Computed values

monoclinic SnGe₁₃ [Cm], (010)-plane biaxial strain: -3%
functional: PBE
cell parameter a: 17.40 Å
b-axis length: 4.201 Å
length of lattice vector c: 9.789 Å
D_calc: 5.318 g/cc
mean nearest-neighbor separation: 2.459 Å
minimum first-shell distance around Sn: 2.597 Å

trigonal ordered Mg₀.₅Zn₀.₅O [P3m1], (11-20)-plane biaxial strain: -1.5%
functional: PBE
cell parameter a: 3.276 Å
length of lattice vector c: 5.130 Å
D_calc: 4.175 g/cc
mean nearest-neighbor separation: 1.986 Å
minimum first-shell distance around O: 1.975 Å
first-shell O bond distance (max.): 2.002 Å

α-tin [Fd-3m]
functional: PBEsol
cell parameter a: 6.537 Å
D_calc: 5.645 g/cc
mean nearest-neighbor separation: 2.831 Å
lab value: a = 6.49 Å (293 K, semiconducting tin), density 5.77 g/cm³ (α (gray tin, diamond cubic))

tetragonal InAl₂As₃ [I-4m2]
functional: PBEsol
cell parameter a: 4.113 Å
length of lattice vector c: 17.42 Å
D_calc: 4.436 g/cc
mean nearest-neighbor separation: 2.493 Å

Au3Ag2Cu2Al2 [P3m1], at 4.5 GPa
functional: PBEsol
cell parameter a: 4.345 Å
length of lattice vector c: 8.121 Å
D_calc: 12.35 g/cc
mean nearest-neighbor separation: 2.603 Å
minimum first-shell distance around Cu: 2.512 Å
first-shell Cu bond distance (max.): 3.143 Å

ZrTaSi2 [Pmmm], at 8 GPa
functional: PBE
cell parameter a: 3.696 Å
b-axis length: 3.767 Å
length of lattice vector c: 4.624 Å
D_calc: 8.469 g/cc
mean nearest-neighbor separation: 2.639 Å
minimum first-shell distance around Ta: 2.639 Å

Pt8In2As [P4/mmm]
functional: PBE
cell parameter a: 4.041 Å
length of lattice vector c: 11.29 Å
D_calc: 16.81 g/cc
mean nearest-neighbor separation: 2.716 Å
lab value: a = 3.987, c = 11.113 Å (powder diffraction)

Ta2Se5 [Cmmm]
functional: PBE
cell parameter a: 5.166 Å
b-axis length: 15.57 Å
length of lattice vector c: 5.006 Å
D_calc: 6.240 g/cc
mean nearest-neighbor separation: 2.517 Å
minimum first-shell distance around Ta: 2.479 Å

orthorhombic PtPdSi [Amm2], (001)-plane biaxial strain: -0.8%
functional: PBEsol
cell parameter a: 3.526 Å
b-axis length: 10.97 Å
length of lattice vector c: 6.553 Å
D_calc: 12.95 g/cc
mean nearest-neighbor separation: 2.435 Å
minimum first-shell distance around Pd: 2.379 Å

monoclinic ordered ZnS₀.₆Te₀.₄ [C2], uniaxially strained by +2% along [010]
functional: PBEsol
cell parameter a: 12.48 Å
b-axis length: 5.748 Å
length of lattice vector c: 8.833 Å
D_calc: 5.015 g/cc
mean nearest-neighbor separation: 2.389 Å
minimum first-shell distance around S: 2.335 Å

rhombohedral ordered Zn₀.₅Cd₀.₅Te [R3m]
functional: PBE
cell parameter a: 4.519 Å
length of lattice vector c: 44.55 Å
D_calc: 5.475 g/cc
mean nearest-neighbor separation: 2.739 Å
minimum first-shell distance around Zn: 2.673 Å
first-shell Zn bond distance (max.): 2.736 Å

InHF2 [P4/mmm], -0.8% biaxial strain in the (001) plane
functional: PBEsol
cell parameter a: 4.168 Å
length of lattice vector c: 3.683 Å
D_calc: 3.992 g/cc
mean nearest-neighbor separation: 1.963 Å
minimum first-shell distance around F: 2.084 Å
first-shell F bond distance (max.): 2.084 Å

hexagonal ordered W₀.₅Mo₀.₅SSe [P-6m2]
functional: PBE+D3(BJ)
cell parameter a: 3.211 Å
length of lattice vector c: 12.45 Å
D_calc: 7.496 g/cc
mean nearest-neighbor separation: 2.468 Å

CoF2 [P42/mnm]
functional: PBEsol
cell parameter a: 4.616 Å
length of lattice vector c: 3.189 Å
D_calc: 4.738 g/cc
mean nearest-neighbor separation: 1.980 Å
minimum first-shell distance around Co: 1.980 Å
first-shell Co bond distance (max.): 2.047 Å
lab value: a = 4.696, c = 3.179 Å (293 K, diffraction), density 4.46 g/cm³ (tetragonal)

trigonal cobalt diiodide (CoI₂) [P-3m1], P = 2 GPa
functional: rev-vdW-DF2
cell parameter a: 3.818 Å
length of lattice vector c: 5.956 Å
D_calc: 6.908 g/cc
mean nearest-neighbor separation: 2.631 Å
minimum first-shell distance around Co: 2.631 Å
first-shell Co bond distance (max.): 2.631 Å
lab value: CoI2 (CdI2 type, P-3m1) at ambient pressure: a = 3.96, c = 6.65 Å; CoI2 (α, P-3m1) at ambient pressure: density 5.68 g/cm³

tetragonal cesium silver antimony iodide (Cs₂AgSbI₆) [P4/mmm]
functional: PBEsol
cell parameter a: 5.900 Å
length of lattice vector c: 12.07 Å
D_calc: 4.966 g/cc
mean nearest-neighbor separation: 3.151 Å
minimum first-shell distance around I: 2.950 Å
first-shell I bond distance (max.): 3.057 Å

B20 nickel monosilicide
functional: PBEsol
cell parameter a: 4.477 Å
D_calc: 6.424 g/cc
mean nearest-neighbor separation: 2.348 Å
lab value: NiSi (B31 (MnP type), Pnma): density 5.86 g/cm³

monoclinic Si₄GeC₃ [Cm], uniaxially strained by -0.75% along [010]
functional: PBE
cell parameter a: 12.40 Å
b-axis length: 3.194 Å
length of lattice vector c: 5.815 Å
D_calc: 3.592 g/cc
mean nearest-neighbor separation: 1.964 Å
minimum first-shell distance around Si: 1.902 Å

monoclinic ordered Sn₀.₂₅Ge₀.₇₅S [C2/m], (001)-plane biaxial strain: -1%
functional: r2SCAN
cell parameter a: 12.74 Å
b-axis length: 3.845 Å
length of lattice vector c: 6.934 Å
D_calc: 4.625 g/cc
mean nearest-neighbor separation: 2.589 Å
minimum first-shell distance around Ge: 2.492 Å

AgTe3 [Im-3m]
functional: PBE
cell parameter a: 6.142 Å
D_calc: 7.033 g/cc
mean nearest-neighbor separation: 3.071 Å

orthorhombic Cs₄InVP₄ [I222]
functional: PBE
cell parameter a: 6.311 Å
b-axis length: 7.964 Å
length of lattice vector c: 14.33 Å
D_calc: 3.788 g/cc
mean nearest-neighbor separation: 2.793 Å
minimum first-shell distance around P: 2.323 Å

rhombohedral NaTaS₃ [R3m], P = 2 GPa
functional: r2SCAN
cell parameter a: 6.749 Å
length of lattice vector c: 8.455 Å
D_calc: 4.483 g/cc
mean nearest-neighbor separation: 2.438 Å
d_min(Ta–any atom): 2.266 Å

rhombohedral ordered ZnSe₀.₅Te₀.₅ [R3m]
functional: PBE
cell parameter a: 4.222 Å
length of lattice vector c: 20.66 Å
D_calc: 5.270 g/cc
mean nearest-neighbor separation: 2.535 Å

vacancy-ordered double perovskite cesium hexabromopalladate
functional: PBEsol
cell parameter a: 10.57 Å
D_calc: 4.787 g/cc
mean nearest-neighbor separation: 2.756 Å
lab value: a = 10.62 Å